How well do first-principles methods describe Cu3Au-type ScPt3?

Volume
- experiment: 15.45 Å³/atom (diffraction)
- calculated, HSE06: 15.62 Å³/atom
- calculated, r2SCAN+D3: 15.49 Å³/atom
- calculated, r2SCAN: 15.74 Å³/atom
- calculated, PBE+D3: 15.5 Å³/atom
- calculated, MACE-MPA-0 (a learned potential that was trained on PBE), at its own relaxed structure and not DFT's: 16.25 Å³/atom
- calculated, SCAN: 15.2 Å³/atom
- calculated, PBEsol: 15.43 Å³/atom
- calculated, PBE: 16.06 Å³/atom
- calculated, PET-MAD (a learned potential that was trained on r2SCAN), at its own relaxed structure and not DFT's: 15.77 Å³/atom
- calculated, revPBE+D3: 15.23 Å³/atom
- calculated, PET-OMAD-S (machine-learned potential): 15.41 Å³/atom
- calculated, optB88-vdW: 16.09 Å³/atom
- calculated, BLYP: 16.97 Å³/atom
- calculated, PBE0: 15.65 Å³/atom

Lattice constant a
- experiment: 3.958 Å (diffraction)
- experiment: 3.954 Å (Cu3Au type)
- calculated, BEEF-vdW: 4.028 Å
- calculated, PBE: 4.005 Å
- calculated, r2SCAN: 3.978 Å
- calculated, PBEsol: 3.952 Å
- calculated, revTPSS: 3.955 Å
- calculated, HSE06: 3.968 Å
- calculated, PBE0: 3.971 Å
- calculated, optB88-vdW: 4.007 Å
- calculated, LAK: 4.03 Å
- calculated, optB86b-vdW: 3.979 Å
- calculated, vdW-DF-cx: 3.96 Å
- calculated, rVV10: 4.046 Å
- calculated, LDA: 3.922 Å
- calculated, revPBE: 4.025 Å

Formation energy
- experiment: -380 kJ/mol, or -0.98 eV/atom (formation enthalpy)
- calculated, LAK: -1.055 eV/atom
- calculated, vdW-DF-cx: -1.077 eV/atom
- calculated, revPBE+D3: -1.094 eV/atom
- calculated, the RPA on formation and cohesion (on r2SCAN's orbitals): -1.09 eV/atom
- calculated, r2SCAN: -1.119 eV/atom
- calculated, PBEsol: -1.066 eV/atom
- calculated, LDA: -1.102 eV/atom
- calculated, revPBE: -1.029 eV/atom
- calculated, PBE: -1.044 eV/atom
- calculated, MS2: -1.064 eV/atom
- calculated, HSE06: -1.192 eV/atom
- calculated, PBE+D3: -1.08 eV/atom
- calculated, r2SCAN+rVV10: -1.116 eV/atom
- calculated, revTPSS: -1.039 eV/atom